| Crystal | Symmetry | System | Functional | Remark | Result | experiment |
|---|---|---|---|---|---|---|
| MgNi2Al | P4/mmm | (110) surface, 4.1 Å film | MACE-MPA-0 (machine-learned potential) | - | γ_surf 1.39 J/m^2 | - |
| CsBrF6 | R-3m | I substituting for Br, 1 in 4 | hybrid DFT (HSE06) | - | computed largest energy gap near the Fermi level 4.500 eV; computed HOMO-LUMO energy gap ΔEHL 4.500 eV | - |
| orthorhombic Hf2IrSi2 (hafnium iridium silicide) | Immm, #71 | - | hybrid DFT (HSE06) | - | electronic density of states near the Fermi level (within about 0.2 eV) 0.395 states/eV per atom | - |
| TaNbMo2S8 | Pmm2 | - | DFT-LDA | - | electronic density of states near the Fermi level (within about 0.4 eV) 0.359 states/eV per atom | - |
| rhombohedral Pd3Zn2Al2 intermetallic | R-3m, #166 | (0001)-oriented surface, film 20.4 angstroms in thickness | WC | - | electronic density of states near the Fermi level (within about 0.2 eV) 0.308 states/eV per atom | - |
| orthorhombic In2SnTeO8 | Cmmm, #65 | (010)-oriented surface, film 10.5 angstroms in thickness | DFT-LDA | - | computed direct band gap 1.059 eV | - |
| trigonal PbSi2 (lead silicide) | P3m1, #156 | neutral Si vacancy (site 1 of 8), 36-atom supercell | DFT (PBEsol) | - | mean outward displacement of first-shell atoms from the defect site -0.323 Å; largest displacement magnitude among host-lattice atoms 0.951 Å | - |
| Sr2Sb | I4/mmm | - | DFT (PBEsol) | - | volume 36.0 Å³ per atom | volume 36.29 Å³/atom (diffraction) |
| tetragonal Ti2NbIn intermetallic | P4/mmm, #123 | - | DFT (PBEsol) | - | bulk modulus 121 GPa | - |
| orthorhombic In2MnTeO8 | Cmmm, #65 | substitutional Mg on the In site, 1 of 4 replaced | optB86b-vdW+U | - | net spin magnetisation per cell 5.074 Bohr magnetons; maximum site-projected spin moment 3.128 Bohr magnetons | - |
| tetragonal WMoRhAl5 intermetallic | P4/mmm, #123 | substitutional Cd on the Al site (next to 6 Al, 2 Mo, 2 Rh and 2 W), 1 of 20 replaced | HISS+SOC | - | electronic density of states near the Fermi level (within about 0.4 eV) 0.459 states/eV per atom | - |
| Cd2SiO4 | Fddd | neutral Si vacancy, 28-atom cell | DFT (r2SCAN) | - | mean outward displacement of first-shell atoms from the defect site -0.001 Å; largest displacement magnitude among host-lattice atoms 0.158 Å | - |
| rhombohedral Ti3Rh4Au intermetallic | R-3m, #166 | (10-10)-oriented surface, film 3.8 angstroms in thickness | HISS | - | electronic density of states near the Fermi level (within about 0.2 eV) 0.512 states/eV per atom | - |
| tetragonal MoSi7C8 | I-4m2, #119 | substitutional Sb on the Si site (site 1 of 2), 1 of 14 replaced | TM | doubtful: it includes the strain energy of another functional's geometry | ΔE_sub 3.60 eV | - |
| tetragonal Ti4WRu3 intermetallic | P4/mmm, #123 | substitutional Ta on the Ti site (8-fold site), 1 of 16 replaced | DFT (PBEsol) | - | electronic density of states near the Fermi level (within about 0.4 eV) 0.537 states/eV per atom | - |
| monoclinic La4CuO7 (lanthanum copper oxide) | C2/m, #12 | - | hybrid DFT (HSE06) | - | electronic density of states near the Fermi level (within about 0.4 eV) 0.046 states/eV per atom | - |